[GFN1-xTB (tight binding)] c-Si: atomic volume = 22 Å^3/atom; vs measured: volume 20.02 Å³/atom (300 K, diffraction)
[SevenNet-l3i5 (machine-learned potential)] Mg3ZnSe4 (space group Pm-3m): atomic volume = 21 Å^3/atom
[MACE-MPA-0+D3(BJ) (machine-learned potential)] Hg3AsSe4I (space group P6_3mc): atomic volume = 29 Å^3/atom
[PBE] NaLaZr2O6 (space group I-42m), -3% biaxial strain in the (001) plane: atomic volume = 13 Å^3/atom
[optB88-vdW] AuTlSe2 (space group I-4m2), +1% biaxial strain in the (001) plane: atomic volume = 27 Å^3/atom
[RPBE] BaMo2As2 (space group I4/mmm): atomic volume = 23 Å^3/atom
[PET-MAD-S 1.6 (machine-learned potential)] Cd (space group I4/mmm): atomic volume = 22 Å^3/atom; vs measured: Cd (P63/mmc): volume 21.59 Å³/atom (diffraction)
[RPBE] AgAl (space group R-3m): atomic volume = 17 Å^3/atom